Computed values

L12 Pd3V, (111) facet, 6.6 Å thick film
functional: BEEF-vdW
remark: doubtful: it includes the strain energy of another functional's geometry
surface energy: 1.53 J/m²

GaSc6N7 (I4/mmm)
functional: PET-OMat-S (machine-learned potential)
elastic constant C44: 153.3 GPa
Poisson's ratio (Hill average): 0.206

CrInCs2Br6 (Fm-3m)
functional: LDA
remark: not the ground state
largest spin moment on one atom: 3.278 μB

Pt2La2SbP (P3m1), (11-20) facet, 4.4 Å thick film
functional: PET-OMat-S (machine-learned potential)
surface energy: 0.80 J/m²

Ga2Zn2Au2Ca (R-3m)
functional: r2SCAN
lattice constant a: 4.367 Å
lattice constant c: 24.46 Å

FeBaP (P4/nmm), (100) facet, 9.5 Å thick film
functional: r2SCAN
surface energy: 1.03 J/m²

Sn2Ir (Fm-3m), palladium atom occupying a tin lattice site, substituted fraction x = 1/16
functional: PET-OMAD-S (machine-learned potential)
substitution energy: 0.65 eV

Cu2NiSr (R3m), (11-20) facet, 10.3 Å thick film
functional: AM05
work function: 2.81 eV

NiAsO4 (I41md)
functional: PBEsol
volume: 9.3 Å³ per atom

GaZnPdSr (R3m), hafnium atom occupying a strontium lattice site, substituted fraction x = 1/8
functional: HISS
density of states within about 0.4 eV of the Fermi level: 0.331 states/eV per atom

MnV2Br6 (C2/m)
functional: PET-OMat-S (machine-learned potential)
remark: not the ground state; doubtful: it includes the strain energy of another functional's geometry
formation energy: -0.97 eV per atom

In3Hf12Mg (P4/mmm)
functional: PBEsol
density of states within about 0.4 eV of the Fermi level: 0.825 states/eV per atom

Mn2GeO4, slab cut parallel to the (010) plane, thickness ≈ 14 Å
functional: PBEsol
remark: not the ground state
lattice constant a: 2.949 Å
lattice constant b: 5.237 Å
mean distance to the nearest neighbour: 1.946 Å
height between the outermost atoms: 12.59 Å

AuCuGa2O4 (P-6m2), Ni substituting for Cu, 1 in 4
functional: LDA+U
net spin moment of the cell: 1.003 μB
largest spin moment on one atom: 0.845 μB

GaCoFeRu (F-43m)
functional: r2SCAN
density of states within about 0.4 eV of the Fermi level: 0.585 states/eV per atom
spin polarisation near the Fermi level: -22.63 %
largest spin moment on one atom: 3.019 μB

Cu2AuLa (R3m), (11-20) facet, 6.4 Å thick film
functional: PBEsol
density of states within about 0.2 eV of the Fermi level: 0.498 states/eV per atom

Ti3Au5 (P4/mmm), (110) surface, 12.0 Å film
functional: r2SCAN
mean distance to the nearest neighbour: 2.744 Å
distance between the film's outermost nuclei: 9.962 Å
shortest distance between two atoms: 2.699 Å

ReRb2Br6 (Fm-3m)
functional: HSE06
remark: not the ground state
largest spin moment on one atom: 2.268 μB

GaCoMn (I4mm)
functional: PBEsol
calculated band gap: 0.00 eV

antifluorite Mg2Si
functional: HSE06
calculated widest gap near the Fermi level: 0.586 eV
calculated gap between filled and empty levels: 0.586 eV
experimental value: band gap = 0.77 eV (antifluorite, 0 K, indirect)

CsTi5Se8 (C2/m), Bi substituting for Se (site 3 of 4), 1 in 16
functional: PBEsol
density of states within about 0.4 eV of the Fermi level: 0.663 states/eV per atom

In3TiGa5Sb9 (Cc), far pair
functional: HSE06
shortest distance between the two Ti atoms: 7.669 Å

half-Heusler NiMnSb (F-43m), (110) surface, 6.2 Å film
functional: PBEsol
surface energy: 1.45 J/m²

CrTiHf2N4 (I-4m2)
functional: r2SCAN
spin polarisation near the Fermi level: 23.90 %
largest spin moment on one atom: 2.806 μB

Mg9Si5 (P63/m), platinum atom occupying a silicon lattice site (site 3 of 3), substituted fraction x = 1/10
functional: r2SCAN
density of states within about 0.4 eV of the Fermi level: 0.228 states/eV per atom

Hf2ZrVN4 (R3m)
functional: vdW-DF-cx
calculated band gap: 0.00 eV

Zr2Zn3 (Cmcm), (001) surface, 4.2 Å film
functional: LDA
remark: doubtful: it includes the strain energy of another functional's geometry
surface energy: 2.08 J/m²

CsMoTeO6 (P312), (11-20) surface, 10.7 Å film
functional: r2SCAN
surface energy: -0.12 J/m²

In3Zn2 (P63/mmc), neutral vacant zinc site, supercell of 30 atoms
functional: r2SCAN
density of states within about 0.4 eV of the Fermi level: 0.369 states/eV per atom

half-Heusler SnPtMn
functional: PBEsol
elastic constant C44: 33.12 GPa
largest spin moment on one atom: 3.669 μB
Poisson's ratio (Hill average): 0.390
longitudinal speed of sound in a polycrystal: 3.854 km/s
transverse speed of sound in a polycrystal: 1.639 km/s
elastic Debye temperature: 206.3 K
experimental value: ordered moment = 3.52 μB (cubic half-Heusler, for Mn, 2 K, powder neutron diffraction)

NiO2, nitrogen atom occupying an oxygen lattice site in a sheet, substituted fraction x = 1/24
functional: HISS
remark: doubtful: the cell isn't fully relaxed
ionization energy: 10.15 eV

AgCu2Al (P4mm)
functional: r2SCAN
lattice constant a: 3.019 Å
lattice constant c: 5.993 Å
density: 7.965 g/cm³
mean distance to the nearest neighbour: 2.550 Å
shortest distance between two atoms: 2.488 Å